At the PBEsol level, a (10$\bar{1}$0) slab of FePt$_{3}$ (space group P6$_{3}$/mmc) (9.5 Å film) shows a surface energy of 2.02 J/m2.
According to r2SCAN, a substitutional K impurity at the La site in MgLa$_{2}$GeO$_{6}$ (space group R$\bar{3}$) (1 in 6) has a net spin moment of the cell of 2 μB and a largest spin moment on one atom of 0.360 μB.
According to HISS, the (10-10) surface of GdPt2In (space group P63/mmc) (7.9 Å film) has a work function of 3.84 eV.
According to LDA, SrPbHf$_{2}$O$_{6}$ (space group Cm) has a hole mass (harmonic mean over directions) of 1.619 m_e.
According to LDA, a neutral missing Zn atom in Cd$_{3}$ZnSeTe$_{3}$ (space group Pm) (32-atom cell, from the pure elements) (remark: doubtful: it includes the strain energy of another functional's geometry) has a formation energy of 2.36 eV.
At the r2SCAN level, Sr2ScTiO6 (space group C2/m) shows a lattice constant a of 9.788 Å, a lattice constant b of 5.650 Å and a lattice constant c of 5.673 Å.
At the rMGGAC level, N substituting for O (site 1 of 3) in B-V2O5 (space group C2/c) (10% N) (remark: doubtful: the cells may differ in a second way, such as a distortion that only some of them made, so their differences needn't come from the stated change) shows a computed widest gap near the Fermi level of 0.753 eV and a computed gap between filled and empty levels of 0.753 eV. Experimentally, undoped V2O5 (layered bulk V2O5, Pmmn) has an optical gap of 2.35 eV (optical measurement from earlier literature).
At the optB86b-vdW level, NbNiSn (space group F-43m) shows a density of states within about 0.2 eV of the Fermi level of 1.302 states/eV per atom and a mean Fermi velocity of 2.190 10⁵ m/s.